compound, space group, case, method, remark, result, lab value
Hf9Mg2CaC3, P-3m1, -, LDA, -, density of states within about 0.4 eV of the Fermi level 0.698 states/eV per atom, -
InKCs2Cl4, Cm, -, WC, -, hole mass (harmonic mean over directions) 0.543 m_e, -
Mo2Nb2CN3, P3m1, under 1.5 GPa, r2SCAN, -, change in volume -0.459 %, -
CaMgAu4, F-43m, -, SevenNet-0 (machine-learned potential), without LO-TO splitting, highest zone-center phonon 189 cm-1, -
Li2Pb2STeF2, P4mm, -, rev-vdW-DF2, -, onset of strong absorption (10 per μm) 2.595 eV; reflectance at 589 nm 27.79 %; refractive index at 589 nm 3.226; extinction coefficient at 589 nm 0.101; refractive index at 193 nm 1.525; extinction coefficient at 193 nm 1.794, -
SOI2, P2_1/m, -, r2SCAN+D3(BJ), doubtful, hole mass (harmonic mean over directions) 1.428 m_e, -
zircon VLuO4, -, -, HSE06, -, electron effective mass 1.09 m_e, -
chalcopyrite CuBS2, -, "+1.6% (100) biaxial strain, out-of-plane dimension fixed", HSE06, -, computed band gap 2.89 eV, "unstrained CuBS2 (I-42d): band gap 3.61 eV (powder, UV-Vis diffuse reflectance)"
F, Cmce, at 2 GPa, HSE06+D3, -, computed smallest direct gap 6.382 eV, -
AlGa3NAs3, P3m1, -, HSE06, -, density of states within about 0.2 eV of the Fermi level 0.037 states/eV per atom, -
RhNaS2, P-3m1, -, r2SCAN, -, elastic constant C13 40.66 GPa; elastic constant C33 102.3 GPa; elastic constant C44 32.40 GPa; Poisson's ratio (Hill average) 0.268; longitudinal speed of sound in a polycrystal 5.424 km/s; transverse speed of sound in a polycrystal 3.053 km/s, -
C18H12N4, P-1, at 1 GPa, HISS, doubtful, hole mass (harmonic mean over directions) 0.685 m_e, -
Ag3CuLaSi2, Amm2, (001) plane strained biaxially by -1.5%, r2SCAN, -, longest distance from Ag to its first shell of neighbours 2.966 Å; strain normal to the (001) plane 1.813 %, -
Li3AsSSe3, Cm, -, PET-OMat-S (machine-learned potential), without LO-TO splitting, highest zone-center phonon 387 cm-1, -
HfTi2Cr2N5, R3m, R3m order with 30% unlike pairs, MACE-MPA-0 (machine-learned potential), not the ground state, formation energy -1.23 eV/atom, -
Fe2Ca2N3, C2/m, [010] axis strained uniaxially by -0.8%, PBEsol+DMFT, -, computed band gap 0.00 eV, -